Computed values

hexagonal Hf2Al3C4 [P63/mmc]; r2SCAN; pressure coefficient dω/dp of the highest optical phonon 4.5 cm-1/GPa; Grüneisen constant of the highest-frequency vibration 1.15; lowest mode Grüneisen parameter γ_i, excluding modes below 50 cm-1 1.1; bulk modulus B 206 GPa
WC-type tantalum nitride; r2SCAN; pressure coefficient dω/dp of the highest optical phonon 3.5 cm-1/GPa; Grüneisen constant of the highest-frequency vibration 2.27; lowest mode Grüneisen parameter γ_i, excluding modes below 50 cm-1 1.7; bulk modulus B 359 GPa; vs observed: bulk modulus 369 GPa (powder, synchrotron XRD in a diamond anvil cell to 41 GPa)
ilmenite-type nickel titanate; r2SCAN+U; pressure coefficient dω/dp of the highest optical phonon 3.5 cm-1/GPa; Grüneisen constant of the highest-frequency vibration 1.00; lowest mode Grüneisen parameter γ_i, excluding modes below 50 cm-1 0.75; bulk modulus B 199 GPa
α-B [R-3m]; r2SCAN; pressure coefficient dω/dp of the highest optical phonon 5.7 cm-1/GPa; Grüneisen constant of the highest-frequency vibration 1.03; lowest mode Grüneisen parameter γ_i, excluding modes below 50 cm-1 0.04; bulk modulus B 214 GPa; vs observed: B (phase not stated): bulk modulus 178 GPa
2H-YCuO2 [P63/mmc]; r2SCAN; pressure coefficient dω/dp of the highest optical phonon 6.7 cm-1/GPa; Grüneisen constant of the highest-frequency vibration 1.13; lowest mode Grüneisen parameter γ_i, excluding modes below 50 cm-1 -0.5; bulk modulus B 124 GPa
cubic IrSn2 [Fm-3m]; r2SCAN; pressure coefficient dω/dp of the highest optical phonon 3.0 cm-1/GPa; Grüneisen constant of the highest-frequency vibration 2.60; lowest mode Grüneisen parameter γ_i, excluding modes below 50 cm-1 2.6; bulk modulus B 129 GPa
cubic Laves phase NbCr2; r2SCAN; pressure coefficient dω/dp of the highest optical phonon 3.2 cm-1/GPa; Grüneisen constant of the highest-frequency vibration 1.88; lowest mode Grüneisen parameter γ_i, excluding modes below 50 cm-1 0.58; bulk modulus B 242 GPa; vs observed: bulk modulus 229.4 GPa (experiment quoted from Chu et al. 1995)
orthorhombic ErCoC2 [Amm2]; r2SCAN; pressure coefficient dω/dp of the highest optical phonon 3.4 cm-1/GPa; Grüneisen constant of the highest-frequency vibration 0.46; lowest mode Grüneisen parameter γ_i, excluding modes below 50 cm-1 0.46; bulk modulus B 177 GPa
tetragonal Li2EuGeS4 [I-42m]; r2SCAN; pressure coefficient dω/dp of the highest optical phonon 6.8 cm-1/GPa; Grüneisen constant of the highest-frequency vibration 0.76; lowest mode Grüneisen parameter γ_i, excluding modes below 50 cm-1 0.03; bulk modulus B 44 GPa
rhombohedral B6C [R-3m]; r2SCAN; pressure coefficient dω/dp of the highest optical phonon 5.7 cm-1/GPa; Grüneisen constant of the highest-frequency vibration 1.01; lowest mode Grüneisen parameter γ_i, excluding modes below 50 cm-1 -0.12; bulk modulus B 218 GPa
hexagonal Er3NiAl3Ge2 [P-62m]; r2SCAN; pressure coefficient dω/dp of the highest optical phonon 5.0 cm-1/GPa; Grüneisen constant of the highest-frequency vibration 1.41; lowest mode Grüneisen parameter γ_i, excluding modes below 50 cm-1 1.3; bulk modulus B 98 GPa
cubic Y4RuCd [F-43m]; r2SCAN; pressure coefficient dω/dp of the highest optical phonon 4.7 cm-1/GPa; Grüneisen constant of the highest-frequency vibration 1.56; lowest mode Grüneisen parameter γ_i, excluding modes below 50 cm-1 0.3; bulk modulus B 61 GPa